Calculated properties

double perovskite CoFeLa2O6 [R-3], Pb replacing Co (Pb_Co), 1 in 4 by DFT-r2SCAN → a 5.574 Å, cell parameter along the c axis 13.45 Å, average of the 6 shortest interatomic distances from the doping site 2.152 Å, change in average atomic volume 5.139 %
Ag2BaSiSTe3 [P1] by DFT-PBEsol → a 6.323 Å, lattice parameter b 6.699 Å, cell parameter along the c axis 6.854 Å
GaTi [I4_1/amd] by DFT-r2SCAN → a 3.681 Å, cell parameter along the c axis 19.27 Å, crystal density 5.985 g cm⁻³, average nearest-neighbor distance 2.556 Å, minimum interatomic distance 2.482 Å
Pb2Ti6O [P-3m1] by DFT-r2SCAN → a 5.976 Å, cell parameter along the c axis 4.810 Å, crystal density 8.012 g cm⁻³, average nearest-neighbor distance 2.296 Å, minimum interatomic distance 2.101 Å
Al2AgNi [P4/mmm], Fe replacing Ni (Fe_Ni), 1 in 8 by DFT-r2SCAN → a 2.899 Å, cell parameter along the c axis 6.635 Å, average of the 8 shortest interatomic distances from the doping site 2.483 Å, change in average atomic volume 0.180 %
CrSrF6 [R-3m] by DFT-r2SCAN → a 7.103 Å, cell parameter along the c axis 6.843 Å, crystal density 4.226 g cm⁻³, average nearest-neighbor distance 1.931 Å, minimum interatomic distance 1.830 Å; vs measured: a = 7.109, c = 6.863 Å (diffraction)
In5N2As3 [Cm], S replacing N (S_N), 1 in 6 by DFT-r2SCAN → a 6.924 Å, lattice parameter b 20.50 Å, cell parameter along the c axis 4.066 Å, average of the 4 shortest interatomic distances from the doping site 2.659 Å, change in average atomic volume 4.374 %
niobium monosulfide [P3m1], Cr replacing Nb (Cr_Nb), 1 in 18 by DFT-r2SCAN → a 3.301 Å, cell parameter along the c axis 3.312 Å, average of the 6 shortest interatomic distances from the doping site 2.518 Å, change in average atomic volume 0.026 %
NiRu2Mo [P4/mmm] by DFT-r2SCAN → a 3.807 Å, cell parameter along the c axis 3.650 Å
NiPtCo2Fe6 [P4mm], Al replacing Fe (Al_Fe) (next to 8 Fe), 3.33% Al by DFT-PBEsol → a 2.717 Å, cell parameter along the c axis 15.66 Å, average of the 8 shortest interatomic distances from the doping site 2.475 Å, change in average atomic volume 0.279 %
In5Ag [I4/mcm], Sn replacing In (Sn_In) (9-fold site), 1 in 20 by DFT-r2SCAN → a 7.179 Å, cell parameter along the c axis 11.66 Å, average of the 9 shortest interatomic distances from the doping site 3.199 Å, change in average atomic volume -0.035 %
GeSb2Te4 [Pbam] by r2SCAN+rVV10 → a 8.024 Å, lattice parameter b 14.02 Å, cell parameter along the c axis 4.161 Å
YSc4In3N8 [Pm], C substituting for N (site 5 of 8), 1 in 16 by DFT-r2SCAN → a 5.662 Å, lattice parameter b 3.274 Å, cell parameter along the c axis 10.82 Å, average of the 6 shortest interatomic distances from the doping site 2.313 Å, change in average atomic volume 0.794 %
HfZr3N2 [Cmmm], Mo substituting for Hf, 1 in 4 by DFT-r2SCAN → a 7.513 Å, lattice parameter b 7.658 Å, cell parameter along the c axis 6.550 Å, average of the 3 shortest interatomic distances from the doping site 2.198 Å, change in average atomic volume -1.529 %
NbV3O10 [Pm] by DFT-HSE06 → a 4.325 Å, lattice parameter b 3.616 Å, cell parameter along the c axis 11.77 Å, interaxial angle β in the conventional cell 90.51 °
Al2CuPtRu2 [P4/mmm], Ag replacing Pt (Ag_Pt), 1 in 4 by DFT-r2SCAN → a 3.034 Å, cell parameter along the c axis 8.805 Å, average of the 14 shortest interatomic distances from the doping site 2.847 Å, change in average atomic volume 0.981 %
Hf2Ti4In3 [C2/m] by DFT-r2SCAN → a 14.93 Å, lattice parameter b 3.212 Å, cell parameter along the c axis 7.899 Å
In5AgMg4 [P4/mmm] by DFT-r2SCAN → a 3.206 Å, cell parameter along the c axis 21.56 Å
ZrTa3Nb4 [P4/mmm] by DFT-r2SCAN → a 4.709 Å, cell parameter along the c axis 6.689 Å
Sn6Y18PTe11 [C2] by DFT-r2SCAN → a 14.48 Å, lattice parameter b 13.10 Å, cell parameter along the c axis 12.37 Å
BaHfAs2 [R-3m] by DFT-r2SCAN → a 4.082 Å, cell parameter along the c axis 22.14 Å
Cd8Se7Te [Pm] by DFT-r2SCAN → a 7.142 Å, lattice parameter b 8.752 Å, cell parameter along the c axis 7.577 Å
BiSrO3 [R3], N replacing O (N_O) (site 1 of 2), 4.17% N by DFT-r2SCAN → a 5.998 Å, cell parameter along the c axis 15.93 Å, mean separation between the doped site and its nearest neighbour (NN) 2.150 Å, change in average atomic volume 0.068 %
Zr2PbBaO6 [Cm], N replacing O (N_O) (site 2 of 4), 1 in 24 by DFT-r2SCAN → a 5.948 Å, lattice parameter b 5.899 Å, cell parameter along the c axis 8.404 Å, average of the 3 shortest interatomic distances from the doping site 2.332 Å, change in average atomic volume -0.285 %
FeRhLa2Si4 [Pm] by DFT-r2SCAN → a 4.215 Å, lattice parameter b 4.073 Å, cell parameter along the c axis 8.874 Å, crystal density 6.159 g cm⁻³, average nearest-neighbor distance 2.551 Å, average nearest-neighbor distance around Rh (CN = 4) 2.352 Å
FeNaFr2Cl6 [Fm-3m] by DFT-HSE06 → a 10.53 Å, crystal density 4.191 g cm⁻³, average nearest-neighbor distance 2.717 Å, minimum interatomic distance 2.406 Å
In7Te10 [R32], Fe replacing Te (Fe_Te) (site 5 of 5), 1 in 20 by DFT-HSE06 → a 14.90 Å, cell parameter along the c axis 18.90 Å, average of the 3 shortest interatomic distances from the doping site 2.821 Å, change in average atomic volume -6.103 %
Nb2ZrC3 [Immm] by DFT-r2SCAN → a 3.219 Å, lattice parameter b 4.553 Å, cell parameter along the c axis 9.653 Å, crystal density 7.349 g cm⁻³, average nearest-neighbor distance 2.260 Å, minimum interatomic distance 2.254 Å
GaSc3Y2N6 [C2/m] by DFT-HSE06 → a 14.18 Å, lattice parameter b 3.258 Å, cell parameter along the c axis 6.500 Å, crystal density 5.307 g cm⁻³, average nearest-neighbor distance 2.221 Å, interaxial angle β in the conventional cell 103.5 °
Ti6ZrGe4 [C2/m], Al replacing Ge (Al_Ge) (10-fold site), 1 in 12 by DFT-r2SCAN → a 9.478 Å, lattice parameter b 5.476 Å, cell parameter along the c axis 7.719 Å, average of the 10 shortest interatomic distances from the doping site 2.757 Å, change in average atomic volume 0.493 %
Mo4SSe5Te2 [P3m1] by r2SCAN+D3(BJ) → a 3.341 Å, cell parameter along the c axis 26.36 Å
PbCuYS3 [Pnma], Bi replacing Pb (Bi_Pb), 1 in 8 by DFT-HSE06 → a 10.26 Å, lattice parameter b 3.932 Å, cell parameter along the c axis 13.03 Å, average of the 7 shortest interatomic distances from the doping site 3.003 Å, change in average atomic volume 0.346 %